Simulation summary

1. Ta3Nb2Sb4 [Cm], pH: 0: a Pourbaix diagram (PBE, with tabulated energies of ions and oxides) Gibbs free energy relative to the stable Pourbaix phases at 0 V and pH 0 1.69 eV per atom, fraction of non-O, non-H atoms dissolved or released as gas at pH 0 and 0 V 0.0 %, volume of oxygen-bearing solid decomposition products relative to the original volume at 0 V and pH 0 1.3